Formula; Space group; Case; Method; Volume [Å³ per atom]; experiment
chalcopyrite copper indium selenide; I-42d; -; PET-OMAD-S (machine-learned potential); 24.1; volume 24.26 Å³/atom (diffraction)
Co4ZrTaSi4; Cmmm; biaxial ε∥ = +0.8%, (001) plane; hybrid DFT (HSE06); 12.8; -
LiMgAgTe2; I-4m2; -; PET-OMat-S (machine-learned potential); 28.2; -
Nb5Ir; P2/m; -; DFT (PBEsol); 16.8; -
Al5P2As2Sb; Imm2; at 6 GPa; DFT (PBEsol); 21.5; -
Al2GeSe; I-42d; +2% biaxial strain in the (001) plane; DFT (r2SCAN); 24.2; -
Tl2NbIO6; R3m; -; DFT (r2SCAN); 16.0; -
Ba2AlGa3Te8; P-42m; -; HISS; 35.3; -
HfTaNb4N6; P-6m2; -; DFT (r2SCAN); 10.8; -
zinc aluminum selenide (ZnAl2Se4); I-42m; biaxial ε∥ = +2%, (110) plane; PET-MAD-S 1.6+D3(BJ) (machine-learned potential); 24.3; unstrained ZnAl2Se4 (I-4): volume 23.58 Å³/atom (diffraction)
HfSSe; P3m1; at 6 GPa; vdW-DF2; 22.9; -
LaMn2AlGaSi; P4mm; -; DFT (LDA); 16.8; -